DFT results

1. ZnSnP14 (Pnma), +1.5% uniaxial strain along [010]: LAK computed energy gap 1.71 eV; vs measured: unstrained ZnSnP14 (Pnma): band gap = 1.6 eV
2. In4Al3N2Sb5 (R3m): DFT (LDA) computed energy gap 0.00 eV
3. MgCu2F12 (P-4m2), lattice parameters set to MgAu2F12 values: rev-vdW-DF2 computed energy gap 0.31 eV
4. InTeCl (C2/m): DFT-HSE06 (remark: doubtful: the cells may differ in a second way, such as a distortion that only some of them made, so their differences needn't come from the stated change) computed energy gap 2.07 eV
5. InGa3P2Sb2 (Cmm2), on the lattice of InAl3P2Sb2: DFT-HSE06 computed energy gap 0.48 eV
6. BaPtTeS6 (P-31m): DFT-HSE06 computed energy gap 0.00 eV
7. Ge2PbCl7F (Cm): DFT-r2SCAN computed energy gap 2.41 eV
8. HfPdNiAl (P-3m1): PBEsol+DMFT computed energy gap 0.00 eV
9. Ba3In2Ge4 (C2/m): DFT-HSE06 computed energy gap 0.00 eV
10. HfSn3O8 (P2), at 3 GPa: mBJ computed energy gap 4.28 eV
11. MnIr4CuCd2 (P4/mmm): DFT-PBEsol (remark: doubtful: it relaxed to a cell whose proportions differ from the given one's by over 8%) computed energy gap 0.00 eV
12. HgZn3S4 (P-43m), P-43m order: DFT-r2SCAN computed energy gap 1.74 eV
13. CaZnOS (P63mc): DD-RSH-CAM computed energy gap 4.89 eV; vs measured: optical gap = 4.5 eV (the peak of the host exciton's band, not its onset, at 10 K, by luminescence excitation spectroscopy, on a powder)
14. K2Au2TiSe4 (C222), lattice parameters set to K2Ag2TiSe4 values: DFT-PBEsol computed energy gap 0.77 eV
15. Nb2AuC (P63/mmc), +3% biaxial strain in the (11-20) plane: PBEsol+DMFT computed energy gap 0.00 eV
16. PbSe2 (Pbcn): PBE0 computed energy gap 1.28 eV
17. ScPd4ZnGa2 (P4/mmm), P4/mmm-type order, 67% pairs of dissimilar atoms: PBEsol+DMFT computed energy gap 0.00 eV
18. WMoSi3C5 (R3m), -4.5% biaxial strain parallel to (0001), zero out-of-plane strain: MN15-L computed energy gap 0.00 eV
19. Pb2HfO4 (I4/mmm), at 12 GPa: GW (G0W0 from PBEsol) computed energy gap 2.38 eV
20. MoSi2-type Ti2Pd (I4/mmm), +1.5% shear strain between [100] and [001]: LDA (VWN) computed energy gap 0.00 eV
21. MgLa3N (Pmmm), -1% biaxial strain in the (010) plane: DFT-HSE06 computed energy gap 0.00 eV
22. cubic Nb3Sn: PBEsol+DMFT computed energy gap 0.00 eV; vs measured: band gap = 0 eV (A15, a metal, no gap)
23. C18H22Al2O4Se2 (P-1), at 2 GPa: HSE06+D3 computed energy gap 4.57 eV
24. Cs3RbF4 (Im-3m): SCAN computed energy gap 6.93 eV
25. Mg2CoAs2O8 (P-1): DFT-PBEsol computed energy gap 0.53 eV
26. Al3VO7 (R3m), lattice parameters set to Ga3VO7 values: GW (G0W0 from r2SCAN) computed energy gap 6.09 eV
27. Ca2IrNi3P4 (P-4m2): DFT-HSE06 computed energy gap 0.00 eV
28. Bi3Se4 (R-3m): rVV10 computed energy gap 0.00 eV
29. NiAs-type NbS, uniaxially strained by -3% along [1-100]: HSE12 computed energy gap 0.00 eV
30. HgAsSb (P3m1), +2% biaxial strain parallel to (0001), zero out-of-plane strain: DFT (LDA) (remark: doubtful: it relaxed to a cell whose proportions differ from the given one's by over 8%) computed energy gap 0.00 eV
31. perfluoronaphthalene (C10F8), uniaxially strained by +2.4% along [010]: HISS computed energy gap 4.31 eV
32. Hg9Li (Pmmm), lattice parameters set to Ag9Li values: HISS computed energy gap 0.00 eV